{"formula": "Hf3N", "sg": "No. 182", "case": "(11-20) slab, 11.0 Å film", "xc": "HSE06 hybrid DFT", "DOS near EF (about ±0.2 eV) [states/eV per atom]": 0.643}
{"formula": "Ba2RuO2Se2", "sg": "No. 12", "xc": "r2SCAN meta-GGA", "minimum nearest-neighbour distance [Å]": 1.927}
{"formula": "ordered Cs0.5K0.5NaTe0.25Se0.75", "sg": "No. 6", "xc": "r2SCAN meta-GGA", "effective mass of electrons [m0]": 0.27}
{"formula": "V2Pt3S3Se7", "case": "neutral Pt monovacancy (site 2 of 3) in a sheet, 30-atom cell", "xc": "r2SCAN meta-GGA", "computed width of the largest electronic gap close to EF [eV]": 0.234, "computed HOMO-LUMO gap [eV]": 0.234}
{"formula": "zinc metavanadate (ZnV2O6)", "sg": "No. 38", "case": "(110) slab, 5.6 Å film", "xc": "vdW-DF-cx", "remark": "doubtful: it includes the strain energy of another functional's geometry", "surface energy σ [J m⁻²]": 0.51}
{"formula": "4H-Ge", "sg": "P63/mmc", "experiment": "a = 3.99, c = 13.107 Å (4-layer polytype, powder X-ray diffraction refinement); Ge (cubic, Fd-3m): density = 5.323 g/cm³ (298 K)", "xc": "GGA-PBEsol", "lattice parameter a [Å]": 4.016, "unit-cell edge length c [Å]": 13.16, "ρ_calc [g cm⁻³]": 5.248, "nearest-neighbor distance averaged over all atoms [Å]": 2.457, "shortest distance between non-H atoms [Å]": 2.454}
{"formula": "Ca2PtP", "sg": "No. 38", "xc": "SevenNet-l3i5 (machine-learned potential)", "bulk modulus K [GPa]": 65}
{"formula": "Fe15Si", "sg": "No. 221", "case": "neutral Fe monovacancy (site 1 of 4), 32-atom cell", "xc": "TM", "DOS near EF (about ±0.4 eV) [states/eV per atom]": 0.815, "spin polarization near the Fermi level [%]": -0.53, "net spin magnetic moment per cell [μB]": 68.03, "maximum spin magnetic moment on a single atom [μB]": 2.557}
{"formula": "CoNi4Cu", "sg": "No. 123", "xc": "HSE06 hybrid DFT", "remark": "doubtful: it includes the strain energy of another functional's geometry", "formation energy from the elements [eV atom⁻¹]": 0.03}
{"formula": "SnSiTe3", "sg": "No. 162", "xc": "HSE06 hybrid DFT", "DOS near EF (about ±0.4 eV) [states/eV per atom]": 0.291}
{"formula": "Na2HOBr", "sg": "No. 11", "case": "(010) slab, 3.7 Å film", "xc": "r2SCAN meta-GGA", "remark": "doubtful: this method may have relaxed the cell to another structure than the given one", "surface energy σ [J m⁻²]": 0.31}
{"formula": "delafossite copper gallium oxide", "case": "Pd on the Cu site, 25% Pd", "experiment": "undoped CuGaO2 (R-3m): band gap = 2.55 eV (powder, optical absorption)", "xc": "r2SCAN meta-GGA", "computed width of the largest electronic gap close to EF [eV]": 0.385, "computed HOMO-LUMO gap [eV]": 0.124}
{"formula": "PdSe6Br2", "sg": "P-1", "xc": "DD-r²SCANH", "computed width of the largest electronic gap close to EF [eV]": 1.732, "computed HOMO-LUMO gap [eV]": 1.732}
{"formula": "TiPt2", "sg": "No. 71", "case": "(010) slab, 7.5 Å film", "xc": "GGA-PBEsol", "computed band gap Eg [eV]": 0.00}
{"formula": "MnCo5", "sg": "No. 123", "xc": "HSE03", "remark": "doubtful", "magnetic moment per atom [μB/atom]": 2.14}
{"formula": "Li2CdCoN2", "sg": "No. 8", "xc": "GGA-PBEsol", "DOS near EF (about ±0.4 eV) [states/eV per atom]": 0.499, "Hill-averaged Poisson ratio": 0.319, "longitudinal wave velocity of the polycrystalline aggregate [km/s]": 4.679, "isotropic aggregate VS [km/s]": 2.411, "Debye characteristic temperature from elastic data [K]": 361.5}
{"formula": "LaTiP2O8", "sg": "No. 5", "xc": "HISS", "computed HOMO-LUMO gap [eV]": 4.716, "maximum spin magnetic moment on a single atom [μB]": 0.767}
{"formula": "CaLaCuGa", "sg": "No. 216", "case": "(110) slab, 10.2 Å film", "xc": "r2SCAN meta-GGA", "DOS near EF (about ±0.2 eV) [states/eV per atom]": 0.518}
{"formula": "Gd2CoAl4Ge2", "sg": "No. 139", "case": "(001) slab, 9.7 Å film", "xc": "GGA-PBEsol", "nearest-neighbor distance averaged over all atoms [Å]": 2.610, "slab thickness between the outermost nuclei [Å]": 6.950, "minimum nearest-neighbour distance [Å]": 2.414}
{"formula": "Cd4AsSe2I", "sg": "No. 121", "case": "Te on the Se site, 1 in 8", "xc": "r²SCAN+D3(BJ)-ATM", "substitution energy [eV]": 0.40}
{"formula": "Pd4Cu3As", "sg": "No. 139", "case": "neutral Pd-on-As antisite defect, 32-atom cell", "xc": "r2SCAN meta-GGA", "mean outward NN displacement Δr around the defect [Å]": 0.037, "maximum atomic displacement in the host lattice [Å]": 0.189}
{"formula": "Sr4MoVO8", "sg": "No. 65", "case": "neutral O monovacancy (next to 1 V), 28-atom cell", "xc": "r2SCAN meta-GGA", "mean outward NN displacement Δr around the defect [Å]": 0.135, "maximum atomic displacement in the host lattice [Å]": 0.135}
{"formula": "ordered Zr0.5Ti0.5Mn2", "sg": "No. 164", "case": "(10-10) slab, 8.3 Å film", "xc": "HSE06 hybrid DFT", "computed band gap Eg [eV]": 0.00}
{"formula": "CsZnAs", "sg": "C2/m", "case": "(010) surface, 6.3 Å film", "xc": "HSE12s", "computed band gap Eg [eV]": 1.27}